Simulation summary

[GGA-PBE] Na2TaNbO6 [C2]: lattice constant a = 5.203 Å, lattice constant b = 9.713 Å, lattice constant c = 5.637 Å, β of the conventional cell = 101.6 °
[GGA-PBE] wurtzite ZnS: lattice constant a = 3.846 Å, lattice constant c = 6.307 Å [measured: a = 3.819, c = 6.246 Å (wurtzite)]
[GGA-PBEsol] rhombohedral YSc₂InN₄ [R3̄m], point defect C_{N} (next to 3 In and 3 Sc), 25% C: lattice constant a = 3.288 Å, lattice constant c = 32.37 Å, mean distance from the doped site to its 6 nearest neighbours = 2.349 Å, change in volume per atom = 2.824 %
[GGA-PBEsol] GeSi3 [P3m1]: lattice constant a = 3.870 Å, lattice constant c = 19.19 Å
[GGA-PBE] tetragonal Hf₂Au [I4/mmm], point defect Nb_{Hf}, 25% Nb: lattice constant a = 3.151 Å, lattice constant c = 12.10 Å, mean distance from the doped site to its 12 nearest neighbours = 3.062 Å, change in volume per atom = -3.002 %
[GGA-PBEsol] SrCo2As2 [I4/mmm]: lattice constant a = 3.911 Å, lattice constant c = 11.47 Å, density = 6.723 g/cm³, mean distance to the nearest neighbour = 2.488 Å, shortest distance between two atoms = 2.305 Å [measured: a = 3.947, c = 11.773 Å (ThCr2Si2-type body-centred tetragonal, diffraction)]
[DFT-LDA] α-WB, point defect Ta_{W}, 5% Ta: lattice constant a = 3.103 Å, lattice constant c = 16.81 Å, mean distance from the doped site to its 7 nearest neighbours = 2.346 Å, change in volume per atom = 0.338 %
[r2SCAN meta-GGA] monoclinic In₂Ga₂AlP₅ [Cm], point defect Ru_{Ga} (site 1 of 2), 1 in 6: lattice constant a = 6.902 Å, lattice constant b = 3.977 Å, lattice constant c = 16.41 Å, mean distance from the doped site to its 4 nearest neighbours = 2.291 Å, change in volume per atom = -0.563 %